Simulation summary

DFT (r2SCAN) run on Nb2CN in P3m1 finished: formation energy per atom = -0.48 eV/atom
BLYP run on cubic NbRh3 in Pm-3m (remark: doubtful: it includes the strain energy of another functional's geometry) finished: formation energy per atom = -0.43 eV/atom
revPBE run on NaNCO in R3m finished: formation energy per atom = -0.94 eV/atom; vs experiment: formation enthalpy = -405 kJ/mol (298.15 K, critically evaluated thermochemical data)
vdW-DF-C09 run on cubic HfPtSi in F-43m finished: formation energy per atom = -1.00 eV/atom